trigonal SrNi2F6 (strontium nickel fluoride) (space group P-31m) was studied in HSE, where its volume equals 14.0 Å³ per atom. cubic Tl3TaS4 (thallium tantalum sulfide) (space group I-43m) was studied in HSE, where its volume equals 29.7 Å³ per atom. Experiment gives it a volume of 28.20 Å³/atom (diffraction). orthorhombic Rh-Cu-Zn compound Rh2CuZn3 (space group Cmmm) was studied in HSE, where its volume equals 13.3 Å³ per atom. Within GGA-PBEsol, Ru2Pt (space group C2/c) is found to have a volume of 13.9 Å³ per atom. Within HSE, trigonal Mg-Dy-Al-Pb compound MgDyAlPb2 (space group P3m1) is found to have a volume of 28.4 Å³ per atom. tetragonal VSe4 (vanadium selenide) (space group P4/mcc) was studied in GGA-PBEsol, where its volume equals 20.4 Å³ per atom. Within GGA-PBEsol, cubic Ni4SnSiO8 (space group F-43m) (at 2 gigapascals) is found to have a volume of 10.0 Å³ per atom. orthorhombic CuSi2P3 (space group Imm2) (-1% isotropic strain within the (100) plane) was studied in mBEEF, where its volume equals 17.5 Å³ per atom. Cd2Zn2STe3 (space group P3m1) was studied in HSE, where its volume equals 29.7 Å³ per atom. orthorhombic ScInZr2N4 (scandium indium zirconium nitride) (space group Cmmm) was studied in HSE, where its volume equals 11.9 Å³ per atom. Within r2SCAN+SOC, Pt2CuGa (space group Pmmm) is found to have a volume of 13.9 Å³ per atom. hexagonal Au-Ni compound Au3Ni (space group P6_3/mmc) was studied in vdW-DF-cx, where its volume equals 15.9 Å³ per atom. Within HSE, tetragonal FrLiCuPo2 (space group I-4m2) is found to have a volume of 32.9 Å³ per atom. tetragonal ordered Zn0.5Hg0.5Se (space group P-4m2) was studied in DFT-LDA, where its volume equals 24.5 Å³ per atom. rhombohedral ordered In0.4Al0.6N (space group R-3m) (at 7.5 gigapascals) was studied in PET-OMat-S (machine-learned potential), where its volume equals 9.9 Å³ per atom. rhombohedral BeZnS2 (beryllium zinc sulfide) (space group R3m) (+1.6% isotropic strain within the (0001) plane) was studied in MS2, where its volume equals 17.2 Å³ per atom. Ag2Al2Se2TeS (space group P1) (at 6 GPa) was studied in r²SCAN, where its volume equals 22.7 Å³ per atom. tetragonal C2HgN2 (space group I-42d) (at 0.5 gigapascals) was studied in DFT-LDA, where its volume equals 18.3 Å³ per atom. Experimentally, C2HgN2 (I-42d) at ambient pressure has a volume of 20.90 Å³/atom (diffraction). Within MACE-MPA-0 (machine-learned potential), Cu2Co2PtNi (space group P4/mmm) is found to have a volume of 12.2 Å³ per atom. Within DFT-LDA, tetragonal InBN2 (space group P-4m2) is found to have a volume of 9.8 Å³ per atom. MoIr3 (space group P63/mmc) was studied in PET-OMAD-S (machine-learned potential), where its volume equals 14.2 Å³ per atom. As measured, it has a volume of 14.29 Å³/atom (diffraction). Within r2SCAN+D3(BJ), rhombohedral ZnAl2TiO6 (zinc aluminum titanium oxide) (space group R3) is found to have a volume of 9.2 Å³ per atom. tetragonal V-Ag-Zn compound VAgZn2 (space group P4/mmm) was studied in rMS-RPBEl, where its volume equals 14.7 Å³ per atom. Within r²SCAN, rhombohedral In5PBi2Sb2 (space group R3m) is found to have a volume of 34.5 Å³ per atom. Within GGA-PBEsol, tetragonal Li2RaGeSe4 (space group I-42m) (+0.8% isotropic strain within the (001) plane) is found to have a volume of 26.2 Å³ per atom. Within WC, CsBeAs (space group P-6m2) is found to have a volume of 25.7 Å³ per atom. Within GGA-PBEsol, B5As2P3 (space group R3m) is found to have a volume of 12.3 Å³ per atom. orthorhombic Ti-W compound Ti5W3 (space group Cmmm) was studied in PET-MAD-S 1.6 (machine-learned potential), where its volume equals 16.3 Å³ per atom. Cd2HgSeTe2 (space group Imm2) was studied in DFT-LDA, where its volume equals 31.0 Å³ per atom. Within BLYP, cubic nickel(II) sulfide (space group Fm-3m) is found to have a volume of 14.2 Å³ per atom. Experimentally, NiS (R3m) has a volume of 14.02 Å³/atom (diffraction). Within rev-vdW-DF2, cubic boron monosulfide (space group Fm-3m) is found to have a volume of 10.7 Å³ per atom. orthorhombic GaBAsSb (space group Pmm2) was studied in OFR2, where its volume equals 20.4 Å³ per atom.